Calculated properties

| crystal | space group | system | theory | minimum direct G0W0 band gap (HSE06 starting point) [eV] | minimum direct gap minus fundamental gap (G0W0 on HSE06) [eV] | experimental value |
|---|---|---|---|---|---|---|
| CuAu-ordered InAlAs2 | P-4m2 | - | G0W0 from HSE06 | 1.86 | 0.00 | - |
| BiNa7O10Sn2 | C2 | start: HSE06 | G0W0 from HSE06 | 3.52 | 0.11 | - |
| CdMgO4Zn2 | I-42m | - | G0W0 from HSE06 | 3.43 | 0.00 | - |
| Rb3VS4 | I-43m | - | G0W0 from HSE06 | 3.46 | 0.00 | - |
| hexagonal TeZn | P63mc | - | G0W0 from HSE06 | 2.81 | 0.00 | TeZn (P63mc): band gap 2.3 eV (nanostructure, micro-photoluminescence of single nanowires at room temperature) |
| AgBiF6Tl | Cmmm | - | G0W0 from HSE06 | 4.54 | 0.31 | - |
| Mo6Se6Sr | P-1 | - | G0W0 from HSE06 | 0.36 | 0.06 | - |
| MgO8PdW2 | P42/mmc | start: HSE06 | G0W0 from HSE06 | 5.43 | 0.02 | - |
| As9Si | C2/m | start: HSE06 | G0W0 from HSE06 | 2.60 | 0.03 | - |
| Sc4Ge4NO2F27 | P1 | start: HSE06 | G0W0 from HSE06 | 5.25 | 0.00 | - |
| F15NO22S5Zr6 | P1 | start: HSE06 | G0W0 from HSE06 | 6.82 | 0.01 | - |
| F13Ge2Sc2Te | P-1 | start: HSE06 | G0W0 from HSE06 | 4.43 | 0.00 | - |
| (NH4)2Rb3Al4TaF22 | P1 | start: HSE06 | G0W0 from HSE06 | 10.32 | 0.00 | - |
| FRb3S2 | R-3c | - | G0W0 from HSE06 | 4.91 | 0.16 | - |
| CdNa4O3 | P-1 | - | G0W0 from HSE06 | 3.91 | 0.00 | - |
| CdMg2Te3 | Cc | - | G0W0 from HSE06 | 3.38 | 0.00 | - |
| hawleyite (CdS) | - | start: HSE06 | G0W0 from HSE06 | 2.62 | 0.00 | band gap 2.4 eV (zincblende, 300 K, direct) |
| ClNa3O6 | P-42m | - | G0W0 from HSE06 | 5.34 | 0.11 | - |
| Cd3Na2S6 | P-4m2 | start: HSE06 | G0W0 from HSE06 | 1.85 | 0.02 | - |
| CaLaMgTaO6 | P21 | start: HSE06 | G0W0 from HSE06 | 7.08 | 0.00 | - |
| Bi2F10K2Tl | P21/c | - | G0W0 from HSE06 | 5.08 | 0.12 | - |
| Rb3S2Se | Pbam | - | G0W0 from HSE06 | 3.72 | 0.07 | - |
| As16O41 | C2 | start: HSE06 | G0W0 from HSE06 | 4.59 | 0.03 | - |
| alpha-CoNaO2 | - | - | G0W0 from HSE06 | 4.43 | 0.14 | - |
| NaAgF2 | P3m1 | - | G0W0 from HSE06 | 5.82 | 0.74 | - |
| K2I3Cl | R-3m | - | G0W0 from HSE06 | 4.16 | 0.00 | - |
| BiF6KTl | Pc | - | G0W0 from HSE06 | 5.33 | 0.00 | - |
| Cs2HgO4Sn | I-4 | - | G0W0 from HSE06 | 3.44 | 0.00 | - |
| β-Ga2O3 | - | - | G0W0 from HSE06 | 5.44 | 0.03 | smallest direct gap 4.9 eV (β, ARPES) |
| Cl12K2Pt3Ti | P-1 | start: HSE06 | G0W0 from HSE06 | 4.03 | 0.10 | - |
| AgAsO6Te | P-31c | - | G0W0 from HSE06 | 3.23 | 0.00 | - |
| AuRb | Fm-3m | start: HSE06 | G0W0 from HSE06 | 4.09 | 0.00 | - |